NiS2 (P-3m1) by rVV10 → volume 16 Å³/atom; vs observed: NiS2 (Pa-3): volume = 15.24 Å³/atom (135 K, diffraction)
chalcopyrite ZnSiP2 (I-42d) by DFT-LDA → volume 18 Å³/atom
tetragonal ordered In0.4Al0.6As (I-4m2), P = 1 GPa by MACE-MPA-0+D3(BJ) (machine-learned potential) → volume 25 Å³/atom
tetragonal MoIrNiZn (I-4m2), fixed TaIrNiZn cell by r²SCAN → net magnetic moment 0.2 μB/atom
trigonal As2Se3 (P-3m1) by RPA@r2SCAN → formation energy -0.1 eV/atom; vs observed: As2Se3 (P21/c): formation enthalpy = -85.9 kJ/mol (at 298 K, by fluorine combustion calorimetry)
V5FeRu2 (Cmmm) by r²SCAN → density of states within about 0.4 eV of the Fermi level 0.968 states/eV per atom, highest zone-centre vibration of the computed cell 310.4 cm⁻¹
monoclinic Zn2Ge2P3As (C2) by r²SCAN → lowest optical phonon at the zone centre (negative if imaginary) 92.50 cm⁻¹, mean electronic relative permittivity 11.15, long-wavelength refractive index (mean over directions) 3.340
tetragonal K2PdH2 (I4/mmm) by EV93 → calculated band gap 1.2 eV
alpha-NaFeO2-type SrHfN2, +1% isotropic strain within the (0001) plane by HSEsol → calculated band gap 1.1 eV
K2Li4AsSb (Pmm2) by GGA-PBEsol → volume 25 Å³/atom
orthorhombic ordered BaSe0.25Te0.75 (Pmmm) by r²SCAN → longest distance from Te to its first shell of neighbours 3.570 Å
cubic Hf4O (Pm-3m) by HSE → density of states within about 0.2 eV of the Fermi level 0.473 states/eV per atom, shear modulus (Hill average) 93.59 GPa, Young's modulus (Hill average) 231.1 GPa, elastic constant C11 231.7 GPa, elastic constant C12 102.1 GPa, elastic constant C44 119.8 GPa